Computed values

crystal	symmetry	functional	atomic volume [A^3/atom]	experiment
CaCdVO3Te	P21	r2SCAN meta-GGA	21	-
Pb3CdZn2O6(OH)6	P21/c	r2SCAN+rVV10	10	-
caesium iodate	R3m	r2SCANh	20	volume 20.37 Å³/atom (296 K, diffraction)
ZrTiWMn3	P63mc	r2SCAN meta-GGA	16	-
Ba2MnF7	P21/c	r2SCAN+U	18	-
GaSiO2	Amm2	r2SCAN meta-GGA	16	-
Ba3Re2O9	R-3m	HSE06 hybrid DFT	14	-
La2ZnRhSe6	P21/c	r2SCAN+rVV10	23	-
Ta3Os2C3	I4/mmm	r2SCAN meta-GGA	12	-
HfAl3Si	Cmcm	r2SCAN meta-GGA	16	-
Ruddlesden-Popper Ba2ZrO4	I4/mmm	r2SCAN meta-GGA	17	volume 17.16 Å³/atom (diffraction)
CaY2Ag2O5	C2/m	r2SCAN meta-GGA	16	-